Calculated properties

Q: What does LDA give for Cd2ZnSeTe2 in Imm2 (+6.75% shear strain between [010] and [001])?
A: The hole mass (harmonic mean over directions) is 0.240 m_e, the energy relative to the unstrained cell is 9.804 meV/atom and the shear stress is 1.615 GPa.

Task: estimate the PET-MAD-S 1.6 (machine-learned potential) result for ordered In0.2Ga0.4Al0.4Sb in R3m, no. 160 (-1% (0001) biaxial strain).
Answer: volume 29.9 Å³ per atom

Q: What does AM05 give for Ti2CN in Pmmm, no. 47 (P4/mmm configuration) (remark: doubtful: it includes the strain energy of another functional's geometry)?
A: The energy relative to the Pmmm order is -14.96 meV/atom.

Q: What does PBEsol give for La2CoO4 in Cmce, no. 64 (relaxed from Cmce)?
A: The density is 7.358 g/cm³, the mean distance to the nearest neighbour is 2.130 Å, the lattice constant a is 5.299 Å, the lattice constant b is 12.66 Å, the lattice constant c is 5.392 Å and the shortest distance from Co to another atom is 1.895 Å.
In experiments on it, a = 3.896, c = 12.66 Å (distorted K2NiF4 type, pseudo-tetragonal cell, on the paper's own axes).

Task: estimate the LDA result for BaTa3O6 in R3m, no. 160.
Answer: calculated band gap 0.00 eV

Task: estimate the PBE result for CrNiTe2 in R3m.
Answer: density of states within about 0.2 eV of the Fermi level 0.787 states/eV per atom, mean Fermi velocity 3.562 10⁵ m/s, spin polarisation near the Fermi level 50.15 % and largest spin moment on one atom 3.343 μB

Q: What does PET-OMAD-S (machine-learned potential) give for TiB12C2 in R-3m, no. 166?
A: The energy of formation is -0.07 eV per atom.

Q: What does PBE give for Nb3V3Mn2 in R3m, no. 160?
A: The density of states within about 0.2 eV of the Fermi level is 1.084 states/eV per atom.

Q: What does PBEsol give for rock-salt CsF?
A: The volume is 26.5 Å³ per atom.
Experimentally, CsF (Fm-3m) has a volume of 27.11 Å³/atom (diffraction).

Q: What does LDA give for K2NiF4-type Ba2ZrS4 (+1% (001) biaxial strain) (remark: without LO-TO splitting)?
A: The top optical phonon is 368 cm⁻¹.

Q: What does SevenNet-l3i5 (machine-learned potential) give for MnCoS in P4_2/mmc, no. 131?
A: The volume is 11.9 Å³ per atom.

Task: estimate the PBEsol result for NbSi7C8 in P3m1, no. 156.
Answer: density of states within about 0.4 eV of the Fermi level 0.129 states/eV per atom

Q: What does PBE give for ordered AlP0.5As0.25Sb0.25 in Pmm2, no. 25?
A: The calculated band gap is 0.97 eV.

Task: estimate the PBE result for Hf2W2C3 in R-3m (+1.5% uniaxial strain along [0001], other dimensions held).
Answer: calculated band gap 0.00 eV

Q: What does HSE06@PBE give for BeLa2Sb2Te in P-6m2, no. 187 (at p = 6 GPa)?
A: The calculated band gap is 0.71 eV.

Q: What does RPBE give for VNbCN in P4/mmm (+2.4% biaxial strain in the (001) plane, other dimensions held)?
A: The density of states within about 0.2 eV of the Fermi level is 0.622 states/eV per atom and the mean Fermi velocity is 4.948 10⁵ m/s.